DFT results

Ga2AlN3 (space group I-4m2) / HSE06@PBE / calculated bandgap energy 3.77 eV; vs lab value: Ga2AlN3 (alloy, P63mc): band gap 4.09 eV (film, photoluminescence peak)
ZrBaTe3 (space group Pnma, No. 62) / r²SCAN / calculated bandgap energy 0.15 eV
titania (space group Fd-3m, No. 227) / LAK / calculated bandgap energy 3.86 eV; vs lab value: TiO2 (phase not stated): band gap 3.1 eV (approximate)
Ni2PtPd (space group Cmmm, No. 65), same cell size and shape as FePtNi2 / DFT-LDA / calculated bandgap energy 0.00 eV
Co4GeSi3 (space group R3), +3% biaxial strain in the (0001) plane / mBJ / calculated bandgap energy 0.00 eV
GaSc2N3 (space group P-3m1, No. 164) / HSEsol / calculated bandgap energy 1.85 eV
alpha-quartz silicon dioxide, uniaxial [0001] strain of +2% / PBE0@PBE / calculated bandgap energy 8.39 eV; vs lab value: unstrained SiO2 (quartz, P3121): band gap 9.0 eV (approximate)
AlGaInP3 (space group Imm2, No. 44), -2% (001) biaxial strain / DFT-LDA / calculated bandgap energy 1.25 eV
ZnCd2MgSe4 (space group P3m1, No. 156) / GGA-PBEsol / calculated bandgap energy 0.94 eV
Cu5Li (space group P6/mmm, No. 191) / DFT-LDA / calculated bandgap energy 0.00 eV
tetragonal BTO (space group P4mm, No. 99), -1% (001) biaxial strain / HSE / calculated bandgap energy 3.38 eV; vs lab value: BaTiO3 (P4mm): band gap 3.1 eV (undoped, approximate)
ScSnSbTe4, 2D sheet / HSE (remark: doubtful: the step to a band edge, which was taken from another method's bands, may not hold here) / calculated bandgap energy 0.65 eV
AlZn (space group Pm-3m, No. 221), same cell size and shape as ZnRh / GGA-PBEsol / calculated bandgap energy 0.00 eV
SrCaNb2O6 (space group Fm-3m) / HSE / calculated bandgap energy 0.00 eV
SiGe (space group P2_1/m, No. 11) / GW (G0W0 from PBE) / calculated bandgap energy 0.94 eV; vs lab value: Si0.5Ge0.5 (alloy, amorphous): optical gap 1.45 eV (film, hydrogenated a-Si,Ge:H, about 50 at.% Ge, glow discharge, Tauc plot)
germanium carbide (space group P6_3/mmc, No. 194), at a pressure of 1 GPa / PBE0 / calculated bandgap energy 1.55 eV